cubic ScPb2TaO6 in Fm-3m by PBEsol → calculated E_gap 2.47 eV
ordered Mg0.5Cd0.5GeO2 in Pmm2 by sX-LDA → calculated E_gap 0.89 eV
Nb2WTaSi4Sb4 in I4mm by HSE06 → calculated E_gap 0.00 eV
Li3TaO4 in Pmn21, at 5 GPa by r2SCAN → calculated E_gap 4.37 eV [expt.: Li3TaO4 (alloy, Fm-3m) at ambient pressure: band gap 4.65 eV]
Rb3ErV2O8 in P-3m1 by PBEsol (remark: not the ground state) → calculated E_gap 0.63 eV
PbS (lead(II) sulfide) in R3m by HISS → calculated E_gap 2.22 eV [expt.: PbS (phase not stated): band gap 0.41 eV (bulk value)]
W2CdSrO8 in I-4 by HSE06 → calculated E_gap 4.57 eV
Fe6GaIn in P4/mmm, on the lattice of Fe6GaAl by HSE06 (remark: doubtful: it relaxed to a cell whose proportions differ from the given one's by over 8%) → calculated E_gap 0.00 eV
C10H20N6NiO8S2 in P-1, under 1 GPa by rVV10 → calculated E_gap 1.38 eV
TaMg2N3 in C2/c, +0.75% strain applied along the [010] axis by HSE06 → calculated E_gap 2.65 eV
NiCo3Rh in Imm2 by HLE17 → calculated E_gap 0.00 eV
GaSCl in Amm2, +1.5% biaxial strain in (001), no Poisson relaxation by HSE12 → calculated E_gap 4.14 eV
CdGe3C2 in P3m1 by MVS → calculated E_gap 0.00 eV
EuHCl (europium hydride chloride) in P4/nmm by PBEsol (remark: doubtful: the gap is so narrow that the bands may be crossed or inverted) → calculated E_gap 0.08 eV
ordered Mg0.5Zn0.375Cd0.125Se in C2, +1.5% strain applied along the [001] axis by r2SCAN0 → calculated E_gap 3.82 eV
TiNaSe2 in C2/c by r2SCAN → calculated E_gap 0.29 eV